DFT results

| Crystal | Symmetry | Case | expt. | Functional | Remark | Result |
|---|---|---|---|---|---|---|
| Mg2Cd4TeSSe4 | C2/m | -0.75% biaxial strain parallel to (001) | - | LAK | - | calculated direct gap Eg,dir 0.385 eV |
| B-type yttrium(III) oxide | - | [100] axis strained by +2.25%, remaining dimensions unchanged | unstrained Y2O3 (Ia-3): band gap 5.6 eV (approximate) | HSE06 | - | calculated bandgap 5.6 eV |
| CaLaCeZn | I4/mmm | - | - | PBEsol+SOC | - | net spin moment 0.3 Bohr magnetons per atom |
| cubic calcium difluoride | - | under uniaxial strain of +1% in the [110] direction | - | PBEsol | - | ΔE vs. the undeformed cell 0.397 meV atom⁻¹; uniaxial stress σ (positive in tension) 0.956 GPa |
| Pb5C4Ge | Cm | - | - | PBEsol | - | formation energy 1.3 eV atom⁻¹ |
| Mg2PdO4 | Cmmm | - | - | HSE06 | - | effective mass of electrons 0.71 m0 |
| Zn7S5Te2 | R3m | - | - | LDA | doubtful: the gap is so narrow that the bands may be crossed or inverted | calculated direct gap Eg,dir 0.043 eV |
| Ba2AuIn3 | Cm | -1.5% biaxial strain in the (001) plane | - | r2SCAN | without LO-TO splitting | highest optical phonon frequency at Γ 147 cm-1 |
| MgHg4STe4 | I-4m2 | +0.75% biaxial strain parallel to (001) | - | r2SCAN | - | V/N 33 A^3/atom |
| WC-type hafnium monosulfide | - | +2.4% biaxial (11-20) strain at constant perpendicular cell length | - | r2SCAN | - | mean NN distance 2.645 Å; d_min(Hf–first shell) 2.645 Å; distance from Hf to its farthest first-shell neighbor 2.661 Å |
| AgCuMgSiSe4 | I-4 | - | - | PBEsol | - | V/N 23 A^3/atom |
| CrB4 | Immm | - | a = 2.872, b = 4.748, c = 5.486 Å (293 K, diffraction, on the paper's own axes); CrB4 (orthorhombic, Pnnm): density 4.25 g/cm³ | r2SCAN | - | cell length a 2.849 Å; unit-cell edge length b 4.732 Å; unit-cell parameter c 5.461 Å; mass per unit volume 4.297 g cm⁻³; mean NN distance 1.796 Å |